Q: What does r²SCAN give for BaSr2ZnSi2O8 [P-3m1] (-1.5% biaxial strain in the (11-20) plane)?
A: The static dielectric constant is 17.2.

Task: estimate the GW (G0W0@HSE06) result for MgZn2S2Te [No. 156] (on the lattice of CdZn2S2Te).
Answer: computed band gap 1.92 eV

Task: estimate the SevenNet-l3i5+D3(BJ) (machine-learned potential) result for Rb2TeSOF4 [No. 8].
Answer: formation energy -1.95 eV per atom

Q: What does GFN1-xTB (tight binding) give for Ga6NP4As [No. 146]?
A: The elastic constant C44 is 30.69 GPa, the highest zone-centre vibration of the computed cell is 365.2 cm⁻¹, the Poisson's ratio (Hill average) is 0.267, the Vickers hardness (empirical estimate) is 5.684 GPa, the longitudinal speed of sound in a polycrystal is 5.335 km/s and the transverse speed of sound in a polycrystal is 3.006 km/s.

Task: estimate the r²SCAN result for LiOH [Ama2].
Answer: volume 7.7 Å³ per atom
As measured, LiOH (P4/nmm) has a volume of 9.08 Å³/atom (diffraction).

Q: What does HSE06 give for YPdP [P63/mmc]?
A: The formation energy is -1.49 eV per atom.

Q: What does r²SCAN give for AlGa2NAs2 [No. 44] (+2.25% uniaxial strain along [100], other dimensions held)?
A: The energy relative to the unstrained cell is 5.661 meV/atom and the uniaxial stress, positive in tension is 4.372 GPa.

Q: What does SOGGA11 give for ordered Hg0.75Zn0.25Te [No. 38] (at 2 GPa)?
A: The volume is 34.5 Å³ per atom.

Task: estimate the TASK result for K3NaW2O8 [P-3m1].
Answer: computed band gap 6.37 eV

Task: estimate the WC result for W2Nb2Si3Ge [No. 6] (remark: doubtful: it includes the strain energy of another functional's geometry).
Answer: formation energy -0.19 eV per atom

Q: What does HSE06 give for CaCdOTe [No. 186]?
A: The elastic Debye temperature is 244.2 K.

Task: estimate the PBEsol result for Ta2W2CN3 [No. 6].
Answer: lowest optical phonon at the zone centre (negative if imaginary) 165.2 cm⁻¹, electron-phonon coupling constant λ 0.289 and electrons' mean free path at 300 K 9.361 nm

Q: What does r²SCAN+rVV10 give for Mo2MnVPt4 [No. 65] (remark: doubtful)?
A: The magnetic moment is 0.31 μB per atom.

Task: estimate the PBEsol result for Zn3Hg3Se5Te [No. 156] (remark: without LO-TO splitting).
Answer: highest zone-center phonon 223 cm⁻¹

Task: estimate the SevenNet-l3i5 (machine-learned potential) result for BaPtZnAl2 [No. 107].
Answer: lowest optical phonon at the zone centre (negative if imaginary) 61.91 cm⁻¹

Q: What does PET-OMat-S+D3(BJ) (machine-learned potential) give for As4TeSe3Cl4 [No. 1]?
A: The bulk modulus is 24 GPa.

Task: estimate the DD-r²SCANH result for LiLuTe2 [No. 156].
Answer: computed band gap 2.25 eV

Q: What does HSE06 give for stannite Cu2ZnSnS4?
A: The computed band gap is 1.26 eV.

Task: estimate the PBEsol result for Ba2TeO [No. 123] (remark: doubtful: the cell and its end members may not have kept one structure).
Answer: energy of mixing from BaO and BaTe in the Fm-3m structure 532.7 meV/atom

Q: What does HSE06+D3 give for InSe [No. 12] (-1.5% uniaxial strain along [001])?
A: The longest distance from Se to its first shell of neighbours is 2.672 Å and the mean transverse strain is 0.205 %.

Q: What does TPSS give for TaNb2SiC4 [No. 156] (at 4.5 GPa)?
A: The computed band gap is 0.00 eV.

Task: estimate the HSE06+D3(BJ) result for InAlSe3 [C2/m] (at 3 GPa).
Answer: computed band gap 1.20 eV

Q: What does PBEsol give for MgPb2Se3 [No. 164]?
A: The formation energy is -0.75 eV per atom.

Q: What does RPA@r²SCAN give for VMo [No. 65]?
A: The formation energy is -0.08 eV per atom.

Task: estimate the MS0 result for Sn6SiO8 [F-43m] (at 10 GPa).
Answer: volume 15.6 Å³ per atom
In the lab, Sn6SiO8 (P63mc) at ambient pressure shows a volume of 18.77 Å³/atom (diffraction).

Q: What does HSE06 give for Ti3C [Cmmm]?
A: The volume is 14.3 Å³ per atom.

Task: estimate the MS2 result for RbGaAsH [P3m1].
Answer: volume 23.1 Å³ per atom

Task: estimate the r²SCAN+rVV10 result for HfPd2O6 [No. 162].
Answer: computed band gap 1.45 eV

Q: What does r²SCAN give for Ca4Nb2S9 [No. 176]?
A: The lowest optical phonon at the zone centre (negative if imaginary) is -93.79 cm⁻¹, the mean electronic relative permittivity is 5.982 and the long-wavelength refractive index (mean over directions) is 2.446.

Q: What does HSE06 give for SrAuZn2Ga [Imm2]?
A: The lowest optical phonon at the zone centre (negative if imaginary) is 60.07 cm⁻¹.

Task: estimate the r²SCAN result for Nb2Cu [No. 129].
Answer: density of states within about 0.4 eV of the Fermi level 0.722 states/eV per atom

Task: estimate the PBEsol result for Y4In3GaSe2 [Pm] (+2.4% uniaxial strain along [010], other dimensions held).
Answer: lowest optical phonon at the zone centre (negative if imaginary) 51.92 cm⁻¹